{"compound": "AuSnF8", "space_group": "Cm", "method": "DFT-PBE", "theoretical least direct gap [eV]": 1.04}
{"compound": "CsNaSe", "space_group": "P4/nmm, #129", "method": "DFT-HSE06", "theoretical least direct gap [eV]": 3.10, "density [g/cm³]": 3.84, "energy above competing phases [meV/atom]": -35}
{"compound": "yttrium fluoride (YF3)", "space_group": "P-3m1, #164", "method": "DFT-HSE06", "volume [Å³/atom]": 14.7, "expt.": "YF3 (Pnma): volume 11.95 Å³/atom (diffraction)"}
{"compound": "K10Pd5Cl24", "space_group": "P4mm", "method": "HSEsol", "theoretical band gap [eV]": 1.90}